Simulation summary

At the r²SCAN+rVV10 level, silicon ditelluride (P2$_{1}$/c) (nonmagnetic calculation) shows a formation energy of -0.1 eV per atom.
According to r²SCAN+rVV10, the gold aluminum phosphide Au$_{6}$AlP$_{3}$ (P-3) has a formation energy of -0.1 eV per atom.
At the DFT (r2SCAN) level, GaV12O30 (Pmm2) shows a density of 3.50 g/cm³, an energy above competing phases of 79 meV/atom, a cohesive energy of 5.77 eV/atom and a states at Fermi level of 0.14 per eV per atom.
According to DFT (PBEsol), yttrium dititanate (C2/m) has a bulk modulus of 127 GPa. Experimentally, Y2Ti2O7 (Fd-3m) has a bulk modulus of 170.7 GPa (single crystal, resonant ultrasound spectroscopy).